DFT results

## MgLa$_2$FeSe$_6$ (R$\bar{3}$, rhombohedral)
hybrid DFT (HSE06) results
calculated band gap E$_g$: 0.00 eV

## CrCo$_5$Al$_4$ (P4/mmm, tetragonal)
HSEsol results
calculated band gap E$_g$: 0.00 eV

## MgZn$_3$O$_4$, slab model of the (100) surface, about 11 Å thick, with Cu for the outermost Zn
DFT (PBEsol) results
calculated band gap E$_g$: 0.00 eV

## CuNbO$_3$ (R$\bar{3}$, rhombohedral)
hybrid DFT (HSE06) results
calculated band gap E$_g$: 2.74 eV
measured: CuNbO3 (monoclinic, C2/m): band gap = 2.0 eV

## MgBeSe2 (I-42d), (110) surface, 6.0 Å film
DFT (PBEsol) results
calculated band gap E$_g$: 2.36 eV

## Lu$_2$Te$_3$ (R$\bar{3}$, rhombohedral), (11$\bar{2}$0) surface, 7.3 Å film
hybrid DFT (HSE06) results
calculated band gap E$_g$: 1.92 eV

## Ga2Al3N5 (Imm2)
hybrid DFT (HSE06) results
calculated band gap E$_g$: 4.41 eV
measured: Al0.6Ga0.4N (alloy, wurtzite, P63mc): band gap = 4.72 eV (film, 295 K, optical transmission)

## Al$_2$BP$_2$As (P3m1, trigonal), (11$\bar{2}$0) surface, 5.5 Å film
TPSS results
calculated band gap E$_g$: 0.00 eV

## beta-RbCrCl$_3$, (100) surface, 18.0 Å film
r²SCAN+rVV10 results
remark: not the ground state
calculated band gap E$_g$: 0.87 eV

## Mg$_2$GeSiO$_6$ (P2$_1$/c, monoclinic), (010) surface, 7.6 Å film
hybrid DFT (HSE06) results
calculated band gap E$_g$: 4.41 eV

## Cu$_2$BiO$_4$ (I4$_1$/a, tetragonal)
hybrid DFT (HSE06) results
calculated band gap E$_g$: 0.00 eV

## Ti$_3$FeRh$_2$ (P4/mmm, tetragonal), (110) surface, 4.1 Å film
DFT (r2SCAN) results
calculated band gap E$_g$: 0.00 eV

## Rh7Ge (Pmm2)
DFT (r2SCAN) results
calculated band gap E$_g$: 0.00 eV

## SiO2 (P6222)
DFT (PBEsol) results
calculated band gap E$_g$: 5.52 eV
measured: SiO2 (phase not stated): band gap = 9.0 eV (300 K)

## Na$_2$Li$_2$V$_4$SeS$_7$ (Cm, monoclinic)
r²SCAN+D3(BJ) results
calculated band gap E$_g$: 0.44 eV

## Ir$_3$Rh (Pm$\bar{3}$m, cubic), (111) surface, 8.8 Å film
r²SCAN+SOC results
calculated band gap E$_g$: 0.00 eV

## Ca4Ga8SnGe3 (I4/mmm)
AM05 results
calculated band gap E$_g$: 0.00 eV

## PoSbBr (P3m1, trigonal), 2D slab, 4 layers
rVV10 results
calculated band gap E$_g$: 0.00 eV

## HfZrN (P3m1, trigonal)
BLYP results
calculated band gap E$_g$: 0.00 eV

## Nb$_4$GaSb$_2$ (I4/mcm, tetragonal), (101) surface, 8.9 Å film
HISS results
calculated band gap E$_g$: 0.00 eV

## Nb3Rh (Fm-3m), (110) surface, 9.0 Å film
r²SCAN+SOC results
calculated band gap E$_g$: 0.00 eV
measured: bulk Nb3Rh (Pm-3n): band gap = 0 eV (a metal, no gap)

## SrLiTeF (P4/nmm, tetragonal)
RS-DDH results
calculated band gap E$_g$: 3.90 eV

## Ta2W3, (001) film, about 8 Å thick ({100} on the underlying cubic axes), with Nb for the outermost W
hybrid DFT (HSE06) results
calculated band gap E$_g$: 0.00 eV

## CsRbIrClBr$_5$ (Imm2, orthorhombic)
DFT (LDA) results
calculated band gap E$_g$: 0.00 eV